Computed values

* Ag₃PTe₄ (P4̄3m, cubic): MACE-MPA-0 (machine-learned potential) volume 31.5 Å^3/atom
* CoCu₃Al₆ (P3m1, trigonal), -1% uniaxial strain along [1-100]: EAM (force field) volume 15.8 Å^3/atom
* In2Al2STe3 (P3m1): rev-vdW-DF2 volume 31.3 Å^3/atom
* Ta₆W₅Nb (Immm, orthorhombic), -1.5% biaxial strain in the (001) plane: HISS volume 16.7 Å^3/atom
* CsRb₂BiO₄ (I4̄2m, tetragonal): vdW-DF-cx volume 24.9 Å^3/atom
* NbAu₇ (Fm3̄m, cubic): r²SCAN volume 17.7 Å^3/atom
* TaSn (P6₃/mmc, hexagonal): vdW-DF-cx volume 27.0 Å^3/atom
* Cs2ScBr5 (P4/mmm): MS0 volume 41.8 Å^3/atom
* Lu2Pt2In (P4/mbm): HSE06 volume 21.1 Å^3/atom
* Ag₂NiAl₃ (P3m1, trigonal): r²SCAN volume 15.2 Å^3/atom
* Ti₄MoSi₃ (Cmmm, orthorhombic): PET-OMAD-S (machine-learned potential) volume 14.5 Å^3/atom
* TiPdGe (P6̄m2, hexagonal): HSE06 volume 15.2 Å^3/atom [experiment: TiPdGe (P-62m): volume 15.52 Å³/atom (293 K, diffraction)]
* SnTiSe₄ (P4̄2c, tetragonal): PBEsol volume 28.1 Å^3/atom
* Xe (Im3̄m, cubic), at 1.5 GPa: r2SCAN+D3(BJ) volume 49.5 Å^3/atom
* Cd₃PtGa₃Ge₂ (P6̄2m, hexagonal), at 6 GPa: r²SCAN volume 17.9 Å^3/atom
* MgCd6S3Se4 (R3m): PBEsol volume 20.9 Å^3/atom
* Mg₂Pd₆B (Fm3̄m, cubic): r²SCAN volume 14.5 Å^3/atom
* GaAl₃BAs₅ (R3m, rhombohedral), R3m order with 14% unlike pairs: HSE06 volume 21.0 Å^3/atom
* Cu₂SiTe₃ (Imm2, orthorhombic), at 2 GPa: HSE06 volume 25.4 Å^3/atom
* HfZrGa₂ (P2₁/c, monoclinic): PBEsol volume 18.4 Å^3/atom
* ZrPd8 (I4/mmm): SevenNet-l3i5 (machine-learned potential) volume 16.1 Å^3/atom
* MnCl₃ (R3̄, rhombohedral): r2SCAN+rVV10 volume 22.6 Å^3/atom
* Se₂S (P2₁, monoclinic), at 8 GPa: LDA volume 19.7 Å^3/atom
* MgAg₂SnTe₄ (Aem2, orthorhombic): HSE06 volume 33.8 Å^3/atom
* Mg₆Rh₄ZnCdSi₄ (Cm, monoclinic): r²SCAN volume 16.4 Å^3/atom
* Rh (Fm-3m), -1% biaxial strain in the (110) plane: HISS volume 13.2 Å^3/atom [experiment: unstrained Rh (Fm-3m): volume 13.75 Å³/atom (diffraction)]
* CuAu-ordered CuGaTe₂: MACE-MPA-0 (machine-learned potential) volume 28.4 Å^3/atom
* V₂Se₃SH₂ (Pm, monoclinic): HSE06+D3 volume 14.4 Å^3/atom
* C4H6 (C2/m): LDA volume 7.8 Å^3/atom
* AlSeF (C2/m, monoclinic): rev-vdW-DF2 volume 19.1 Å^3/atom
* cubic SrWO₃: r²SCAN volume 12.7 Å^3/atom
* Ba₂NiF₆ (P3̄m1, trigonal): PBEsol+U volume 13.9 Å^3/atom